First-principles data

At the r2SCAN+rVV10 level, the (100) surface of Si7C (I-42m) (12.9 Å film) shows an E<sub>surf</sub> of 2.0 J m⁻².
According to r2SCAN+SOC, the (11-20) facet of Ti<sub>2</sub>GaC (R3m, No. 160) (4.6 Å thick film) has a computed energy gap of 0.0 eV.
At the rev-vdW-DF2 level, Ba<sub>2</sub>Ag<sub>4</sub>SnGe<sub>3</sub> (P-4m2, No. 115) shows a near-Fermi-level density of states (DOS, window half-width ≈ 0.4 eV) of 0.481 states/eV per atom.
According to GGA-PBEsol, Cu substituting for Ta in M-YTaO4 (C2/c) (12.5% Cu) has a computed largest gap near E<sub>F</sub> of 2.982 eV. Experimentally, undoped YTaO4 (C2/c) has a band gap of 5.0 eV (transmittance).
According to HSE, MoRu<sub>4</sub>Al<sub>3</sub> (I4/mmm, No. 139) has a near-Fermi-level density of states (DOS, window half-width ≈ 0.4 eV) of 0.274 states/eV per atom.
At the HSE level, the (1 0 0) facet of Cs<sub>2</sub>PtH<sub>4</sub> (P4<sub>2</sub>/mnm, No. 136) (6.1 Å thick film) shows a computed energy gap of 4.0 eV.
According to r²SCAN, a neutral Si<sub>Fe</sub> center in FeCo<sub>3</sub>Si<sub>4</sub> (R3, No. 146) (supercell of 32 atoms) has an average displacement of first-nearest-neighbor atoms away from the defect site of 0.023 angstrom and a maximum displacement of a host atom from its unrelaxed position of 0.172 angstrom.
At the PET-OMat-S (machine-learned potential) level, a neutral Va<sub>O</sub> center (site 5 of 5) in Cu<sub>8</sub>O<sub>7</sub> (I-4m2, No. 119) (copper-rich, 30 atoms/cell) shows an E<sub>f</sub> of 0.5 eV.
At the GGA-PBEsol level, Ir<sub>2</sub>Sn<sub>3</sub> (C2/c, No. 15) shows a heat of formation of -0.2 eV per atom.
At the r²SCAN level, a sheet of h-boron nitride (P6<sub>3</sub>/mmc, No. 194) (2L) shows a VBM depth below vacuum of 6.1 eV.
According to HSE12s, a (001) film of calcium hexafluorotitanate (film thickness ~8 Å) has a conduction band minimum below the vacuum level of 4.2 eV.
At the r²SCAN level, a neutral Va<sub>Si</sub> center in HfGeSi<sub>2</sub>O<sub>8</sub> (Immm, No. 71) (48-atom supercell, referenced to the pure elements) shows an E<sub>f</sub> of 13.7 eV.
According to GGA-PBEsol, Pb<sub>4</sub>SnSSe<sub>4</sub> (I4/m, No. 87) has a G<sub>Hill</sub> of 31.01 GPa, a Young's modulus E in the Hill approximation of 78.42 GPa, an elastic stiffness constant C<sub>11</sub> of 125.0 GPa, an elastic stiffness constant C<sub>12</sub> of 29.08 GPa, an elastic stiffness constant C<sub>13</sub> of 12.04 GPa and an elastic stiffness constant C<sub>33</sub> of 142.7 GPa.
At the LDA level, the (010) surface of Sb2Se3 (P21/m) (4.0 Å film) shows a computed direct gap E<sub>g</sub>,dir of 1.622 eV. In the lab, bulk Sb2Se3 (Pnma) shows a smallest direct gap of 1.22 eV.
At the HSE level, a neutral Zr<sub>i</sub> center in Sc<sub>6</sub>ZrSe<sub>8</sub> (I4/mmm, No. 139) (supercell of 30 atoms) shows a near-Fermi-level density of states (DOS, window half-width ≈ 0.4 eV) of 0.379 states/eV per atom.
According to optPBE-vdW, Pd<sub>4</sub>Au<sub>3</sub>Sn<sub>2</sub> (C2/m, No. 12) (remark: doubtful: it includes the strain energy of another functional's geometry) has a heat of formation of -0.3 eV per atom.
According to HSE, Na<sub>2</sub>TlNbO<sub>4</sub> (I-42m, No. 121) has a computed direct gap E<sub>g</sub>,dir of 4.753 eV.
At the GGA-PBEsol level, the (1 0 0) facet of NaLiTe (P4/nmm, No. 129) (9.0 Å thick film) shows a VBM depth below vacuum of 4.5 eV.
At the GGA-PBEsol level, the (10-11) surface of ThSi2 (P6/mmm) (10.7 Å film) shows an E<sub>surf</sub> of 1.1 J m⁻².
According to r2SCAN+rVV10, Ir4Pt4Cu3Ni3 (P1) has a volume of 13 Å³/atom.
At the HSE level, the (10-11) surface of In6Al7 (R-3m) (14.3 Å film) shows a work function of 4.1 eV.
At the r2SCAN+rVV10 level, a sheet of InSbSe (Pm, No. 6) (4L) (remark: doubtful: the gap is so narrow that the bands may be inverted) shows an effective mass of electrons of 0.29 m_0.
At the GGA-PBEsol level, the (001) surface of LaBi2Sb2 (Cmcm) (9.5 Å film) shows an E<sub>surf</sub> of 0.5 J m⁻².
At the HSE level, Cd substituting for Bi in Sr2Bi2O5 (P21/c) (1 in 8) (remark: doubtful: a missing or small moment may come from starting with too little spin, or none) shows a substitutional energy of 2.3 eV.
At the GGA-PBEsol level, HfZrB<sub>4</sub> (P6/mmm, No. 191) shows an elastic stiffness constant C<sub>33</sub> of 463.5 GPa, an elastic stiffness constant C<sub>44</sub> of 270.4 GPa, an isotropic Poisson ratio (VRH) of 0.133, a longitudinal sound velocity v<sub>l</sub> (polycrystalline) of 8.195 km/s, an aggregate shear-wave velocity V<sub>S</sub> of 5.330 km/s and a θ<sub>D</sub> from the mean sound velocity of 810.4 K.
At the EV93 level, a neutral H<sub>i</sub> center in Cs<sub>2</sub>LiMnH<sub>6</sub> (P-3, No. 147) (supercell of 30 atoms) shows a total spin moment m<sub>s</sub> of the cell of 5.001 Bohr magnetons and a largest on-site spin moment of 2.051 Bohr magnetons.
According to r²SCAN, Hg<sub>2</sub>Al<sub>3</sub>GaSe<sub>4</sub> (Cm, No. 8) has a longitudinal sound velocity v<sub>l</sub> (polycrystalline) of 2.555 km/s, an aggregate shear-wave velocity V<sub>S</sub> of 1.423 km/s and a θ<sub>D</sub> from the mean sound velocity of 155.5 K.
According to r²SCAN, the (1 1 0) facet of tetragonal rutile vanadium dioxide (12.8 Å thick film) has a net magnetic moment μ of 0.3 μB per atom.
At the mBEEF level, a Pd<sub>Ag</sub> center (next to 4 Ag and 8 Al) in Ag<sub>3</sub>Al<sub>5</sub> (P-4m2, No. 115) (1 of 12 replaced) shows a near-Fermi-level density of states (DOS, window half-width ≈ 0.4 eV) of 0.354 states/eV per atom.
According to r²SCAN, a neutral Ga-on-P antisite (site 3 of 8) in Ga3AlP4 (P3m1) (48-atom cell) has an average displacement of first-nearest-neighbor atoms away from the defect site of 0.071 angstrom and a maximum displacement of a host atom from its unrelaxed position of 0.115 angstrom.
According to HSE06+D3(BJ), a sheet of ScHfTe<sub>4</sub> (P2/m, No. 10) (3L) has a work function of 5.8 eV.
According to r²SCAN, a Cd<sub>Ag</sub> center in CrAg<sub>3</sub>Se<sub>4</sub> (P-43m, No. 215) (8.33% Cd substitution) has a near-Fermi-level density of states (DOS, window half-width ≈ 0.4 eV) of 0.490 states/eV per atom, a spin polarization near the Fermi level of 36.45 %, a total spin moment m<sub>s</sub> of the cell of 5.672 Bohr magnetons and a largest on-site spin moment of 2.251 Bohr magnetons.